crystal	symmetry	case	functional	remark	result	experimental value
calcite CaCO3	-	under an applied pressure of 2 GPa	GGA-PBEsol	-	lowest zone-center optical phonon frequency (negative if imaginary) 85.11 cm⁻¹; mean high-frequency relative permittivity 2.823; static refractive index n(0) averaged over directions 1.680; birefringence Δn (ne − no) -0.196	CaCO3 (R-3c) at ambient pressure: electronic permittivity 2.17 (along c, infrared reflectance); CaCO3 (calcite, R-3c) at ambient pressure: refractive index 1.6 (at 589 nm, single value), size of the birefringence 0.17 (visible)
BaSrHfSnO6	P42/mmc	-4.5% biaxial strain in (001), no Poisson relaxation	GGA-PBEsol	doubtful	hole eff. mass (directional harmonic avg.) 1.095 m0	-
ordered Hf0.5Zr0.5N	C2	using the HfNbN2 cell parameters	SCAN	-	electronic density of states near the Fermi level (within about 0.4 eV) 0.273 states/eV per atom	-
Pb2BiTaO6	R-3	-2% uniaxial strain along [11-20]	GGA-PBE	doubtful	hole eff. mass (directional harmonic avg.) 0.488 m0	-
hexagonal diamond Sn	P63/mmc	-	rSCAN	-	electronic density of states near the Fermi level (within about 0.2 eV) 0.024 states/eV per atom	-
Sn2SSe	R-3m	on the lattice of Pb2SSe	GGA-PBEsol	without LO-TO splitting	highest Γ-point phonon frequency 164 cm⁻¹	-
Cu2NiI6O18	P-1	-	PBE+U	-	E_f -0.83 eV per atom	-
RuNi6Al	P4/mmm	+1.6% strain applied along the [110] axis	GGA-PBEsol	-	total magnetic moment per atom 0.40 μB/atom	-
HfZrWN3	P3m1	-	SevenNet-l3i5 (machine-learned potential)	-	E_f -1.14 eV per atom	-
Mg2ZnO3	P-3m1	-1.2% (0001) biaxial strain	PBEsol+U	-	computed band-gap energy 3.53 eV	-
ordered WS0.5Se1.5	Pmn21	-	r²SCAN	doubtful	electron effective mass 0.46 m0	-
In2Si2O7	C2/m	-	GGA-PBEsol	-	V/N 12.1 A^3/atom	volume 11.89 Å³/atom (300 K, diffraction)
Sn4SOSeTe	Pm	-	rVV10	-	E_f -0.60 eV per atom	-
ordered Ni2Ge0.5Si0.5	P-6m2	-	GGA-PBE	-	electronic density of states near the Fermi level (within about 0.2 eV) 0.597 states/eV per atom	-
B1 NaI	-	under an applied pressure of 1 GPa	SevenNet-0 (machine-learned potential)	-	V/N 32.5 A^3/atom	NaI (Fm-3m) at ambient pressure: volume 33.90 Å³/atom (diffraction)
CrCoBr4	Cmmm	under an applied pressure of 2 GPa	RPBE	-	total magnetic moment per atom 0.17 μB/atom	-